Simulation summary

According to PBEsol+DMFT at 600 K, the strontium manganese oxide Sr$_{7}$Mn$_{2}$O$_{11}$ [I4/mmm] (double counting: following, kelvin: 600) has a magnetic-ion contribution to the states at the poorer edge of the DMFT gap (0 if there is no gap or a wide band sets it) of 72 %.
In experiments on AlPO4 (P3121), the volume is 12.89 Å³/atom (diffraction). According to DFT (PBE), cristobalite-type AlPO4 [I-4] has a mean atomic volume of 16.1 Å^3/atom.
According to r2SCAN meta-GGA, the zirconium mercury sulfide Zr$_{2}$HgS [R-3m] has a mean atomic volume of 20.3 Å^3/atom.
At the r2SCAN meta-GGA level, MoAlSi [P3212] (no spin) shows a crystal density of 5.90 g cm⁻³, an atomization energy per atom of 5.03 eV/atom and a total density of states (TDOS) at E$_{F}$ of 0.54 per eV per atom.